Computed values

With DFT (PBEsol), we obtain for LiMgIn$_2$ (F$\bar{4}$3m) a volume of 21.9 Å³ per atom.
Calculations on GaAl2As3 (Imm2) (-3.6% uniaxial strain along [100]) with MACE-MPA-0 (machine-learned potential) yield a volume of 23.1 Å³ per atom.
Calculations on WMo2ReS8 (Pmm2) with GFN1-xTB (tight binding) (remark: doubtful: it relaxed to a cell whose proportions differ from the given one's by over 8%) yield a volume of 17.4 Å³ per atom.
With r2SCAN+rVV10, we obtain for simple cubic bismuth (at a pressure of 1 GPa) a volume of 33.4 Å³ per atom. In the lab, Bi (R-3m) at ambient pressure shows a volume of 34.99 Å³/atom (4 K, diffraction).
Calculations on Na$_2$LaNdO$_4$ (I$\bar{4}$m2) with DFT (PBEsol) yield a volume of 15.5 Å³ per atom.
With MACE-MPA-0 (machine-learned potential), we obtain for BiIn$_3$O$_6$ (R3) ((11$\bar{2}$0) plane strained biaxially by +1%) a volume of 14.2 Å³ per atom.
With PBE+D3(BJ), we obtain for ordered W$_{0.5}$Mo$_{0.5}$Se$_2$ (P$\bar{3}$m1) ((0001) plane strained biaxially by +1.5%) a volume of 20.2 Å³ per atom.
Calculations on ordered W$_{0.5}$Mo$_{0.5}$ (Cmmm) ((010) plane strained biaxially by +1.5%) with PET-OMAD-S (machine-learned potential) yield a volume of 15.8 Å³ per atom.